Simulation summary

[MACE-MPA-0 (machine-learned potential)] Au9AlSn2 (P4/mmm) (remark: without LO-TO splitting): maximum zone-center phonon frequency (no LO-TO splitting) = 169 cm⁻¹
[rVV10] C10H2F4O2S (P-1, triclinic), pressure: 1 GPa: lowest optical-branch frequency at the BZ center (negative for an imaginary mode) = 57.44 cm⁻¹
[SCAN] cubic perovskite BaNbO3: average volume per atom = 14 A^3/atom [experiment: volume 13.18 Å³/atom (diffraction)]
[SevenNet-l3i5 (machine-learned potential)] Ba3ZnN2O (P4/mmm, tetragonal): ΔHf = -1.0 eV per atom
[r²SCAN50] Ag2ZnSnS4 (Fmm2, orthorhombic): calculated bandgap = 3.9 eV
[BLYP] fcc Ni, uniaxially strained by +1.5% along [111], zero transverse strain: calculated bandgap = 0.0 eV [experiment: unstrained Ni (Fm-3m): band gap 0 eV (a metal, no gap)]
[HSE06] Rb2TiClBr5 (I4mm, tetragonal): strong optical absorption onset E_onset at 10 μm⁻¹ = 3.126 eV, reflectance (589 nm) = 11.52 %, real refractive index (589 nm) = 2.027, Im(ñ) at 589 nm = 0.000, real refractive index (193 nm) = 2.025, Im(ñ) at 193 nm = 0.350
[mBEEF] B2CS (I-42d, tetragonal): ΔHf = -0.2 eV per atom
[PBEsol+SOC] Sc4FeZn3 (P4/mmm): electronic DOS in a window of about ±0.2 eV centered on the Fermi energy = 0.784 states/eV per atom
[PBEsol+D3(BJ)] SiS2 (C2/m): calculated bandgap = 0.9 eV
[PBEsol] ilmenite-type MgTiO3, -1.5% uniaxial deformation along [0001]: calculated bandgap = 3.6 eV [experiment: unstrained MgTiO3 (R-3): band gap 3.7 eV (298 K)]
[r²SCAN+rVV10] ZnSnSCl2 (Cmcm, orthorhombic), +1.6% uniaxial deformation along [001]: average volume per atom = 22 A^3/atom
[r2SCAN] monoclinic GdNbO4, -2% uniaxial deformation along [010]: net spin moment = 1.2 μ_B/atom
[vdW-DF-cx] MgRhSi2 (P2_1/m, monoclinic): electronic DOS in a window of about ±0.2 eV centered on the Fermi energy = 0.330 states/eV per atom
[r2SCAN] Sc3TiN4 (P2/c), on the lattice of Sc3CrN4: mean nearest-neighbour distance = 2.172 Å, mean Ti-site bond distance (CN = 6) = 2.154 Å
[r2SCAN] Sr2Zr3O8 (C2/m), at 4 GPa: average volume per atom = 15 A^3/atom